Simulation summary

hybrid DFT (HSE06) run on (001)-oriented IrSb2 surface [P2_1/c, #14], 6.1 Å thick film finished: computed VBM–CBM gap = 0.00 eV [experimental value: bulk IrSb2 (P21/c): band gap 0.98 eV (polycrystal, from high-temperature transport measurements)]
DFT (r2SCAN) run on Ag3Au3Sn4Sb4 [P-1, #2] finished: computed VBM–CBM gap = 0.00 eV
DFT (r2SCAN) run on TiB [Pnma], (110) surface, 8.1 Å film finished: computed VBM–CBM gap = 0.00 eV [experimental value: bulk TiB (Pnma): band gap 0 eV (a metal, no gap)]
HSE12s run on (100)-oriented FeCoGa surface [I4mm, #107], 7.1 Å thick film finished: computed VBM–CBM gap = 0.00 eV
GW (G₀W₀@r2SCAN) run on CaBiSbO6 [P312, #149] finished: computed VBM–CBM gap = 3.82 eV
HISS run on (100)-oriented TaNb5W2 surface [I4/mmm, #139], 6.9 Å thick film finished: computed VBM–CBM gap = 0.00 eV
evGW0@PBEsol run on InAl2GaP3As [Pm, #6] finished: computed VBM–CBM gap = 2.09 eV
DFT (PBEsol) run on Y2ZnGe [C2/m, #12] finished: computed VBM–CBM gap = 0.00 eV